According to DFT-LDA, cubic tetrabromogermane (P-43m) has a V/N of 31.0 Å^3/atom. As measured, GeBr4 (P21/c) has a volume of 34.68 Å³/atom (93 K, diffraction). According to r2SCAN meta-GGA, TiNbWN3 (Pm) has a V/N of 10.2 Å^3/atom. According to DFT-LDA, fluorite-type SnO2 (Fm-3m) has a V/N of 10.7 Å^3/atom. When SnO2 (P42/mnm) is measured, the volume is 11.91 Å³/atom (diffraction). At the GGA-PBEsol level, cubic Zn4VN4 (P-43m) shows a V/N of 11.5 Å^3/atom. At the DFT-LDA level, rock-salt lead monotelluride (biaxial ε∥ = -1%, (001) plane) shows a V/N of 31.5 Å^3/atom. Experimentally, unstrained PbTe (Fm-3m) has a volume of 33.61 Å³/atom (298 K, diffraction). According to GGA-PBE, monoclinic Ti3Se2O4 (C2) (biaxial ε∥ = +3%, (001) plane) has a V/N of 26.0 Å^3/atom. At the r2SCAN+D3(BJ) level, monoclinic HfSSe (P21/m) (remark: doubtful) shows a V/N of 23.8 Å^3/atom. According to PET-MAD-S 1.6+D3(BJ) (machine-learned potential), CuAu-ordered Al0.5Ga0.5N (biaxial ε∥ = -1%, (001) plane) has a V/N of 10.7 Å^3/atom. At the GGA-PBEsol level, anti-CdI2-type ditantalum carbide (biaxial ε∥ = -2.4%, (0001) plane) shows a V/N of 13.2 Å^3/atom. When unstrained Ta2C (P-3m1) is measured, the volume is 13.77 Å³/atom (293 K, diffraction). At the GGA-PBEsol level, cubic RbGaO2 (Fd-3m) (at 5 GPa) shows a V/N of 17.3 Å^3/atom. At the PET-MAD-S 1.6 (machine-learned potential) level, Pt6Si5 (P21/m) shows a V/N of 15.4 Å^3/atom. According to MACE-MPA-0 (machine-learned potential), triclinic lithium manganese dioxide (P-1) has a V/N of 9.8 Å^3/atom. In experiments on LiMnO2 (Pmmn), the volume is 9.23 Å³/atom (diffraction). At the MACE-MPA-0 (machine-learned potential) level, K2NiF4-type calcium orthosilicate (I4/mmm) shows a V/N of 10.9 Å^3/atom. When Ca2SiO4 (P21/c) is measured, the volume is 12.32 Å³/atom (diffraction). At the GGA-PBE level, monoclinic ordered Mg0.375Zn0.625O (Cm) shows a V/N of 12.9 Å^3/atom. According to GGA-PBE, orthorhombic Sr2ScNbO6 (Amm2) has a V/N of 13.8 Å^3/atom. According to PET-OMAD-S (machine-learned potential), tetragonal KSn2Cl5 (I4/mcm) (at 1 GPa) has a V/N of 25.1 Å^3/atom. According to GFN1-xTB (tight binding), rhombohedral HfSi5N8 (R-3m) has a V/N of 9.4 Å^3/atom. At the PET-OMAD-S (machine-learned potential) level, monoclinic ordered Sc0.6In0.2Al0.2N (Cm) shows a V/N of 10.9 Å^3/atom. At the PET-OMat-S (machine-learned potential) level, CuAu-I ordered In0.5Ga0.5As (P-4m2) shows a V/N of 26.7 Å^3/atom. According to PET-MAD-S 1.6+D3(BJ) (machine-learned potential), monoclinic Zn6STe5 (Cm) (biaxial ε∥ = +2%, (010) plane) has a V/N of 27.1 Å^3/atom. According to r2SCAN meta-GGA, rhombohedral Cu3NbSe3S (R3m) (biaxial ε∥ = +2%, (11-20) plane) has a V/N of 22.8 Å^3/atom. According to PBE+D3(BJ), rhombohedral ordered In0.5Ga0.5Se (R3m) (biaxial ε∥ = -2.4%, (0001) plane) has a V/N of 25.8 Å^3/atom. At the MACE-MPA-0 (machine-learned potential) level, LaLuO3 (C2/m) shows a V/N of 14.8 Å^3/atom. According to DFT-LDA, NbMoB4 (Pmmm) has a V/N of 8.8 Å^3/atom. At the GGA-PBE level, scheelite-type silver pertechnetate (+2% uniaxial strain parallel to [001]) shows a V/N of 14.6 Å^3/atom. When unstrained AgTcO4 (I41/a) is measured, the volume is 13.84 Å³/atom (100 K, diffraction). At the rev-vdW-DF2 level, SSeI4 (Cmmm) shows a V/N of 38.8 Å^3/atom. At the GFN1-xTB (tight binding) level, Sn2PbSi5 (Cmm2) (-1% biaxial strain in the (001) plane) shows a V/N of 25.4 Å^3/atom. At the GGA-PBE level, rock-salt chromium(III) nitride (-1% uniaxial strain parallel to [111]) (remark: not the ground state) shows a V/N of 8.9 Å^3/atom. Experimentally, unstrained CrN (Fm-3m) has a volume of 8.92 Å³/atom (diffraction). At the PET-OMat-S (machine-learned potential) level, Ni6GaAl (P4/mmm) (-1% biaxial strain in the (001) plane) shows a V/N of 11.2 Å^3/atom. At the rigid-ion Morse (force field) level, rhombohedral Sc2ZnO4 (R3m) shows a V/N of 12.4 Å^3/atom. According to r2SCAN meta-GGA, tetragonal ordered Sn0.5Ge0.5 (I-4m2) has a V/N of 28.9 Å^3/atom. According to SevenNet-l3i5 (machine-learned potential), monoclinic LiTiV2O6 (Cm) has a V/N of 11.1 Å^3/atom.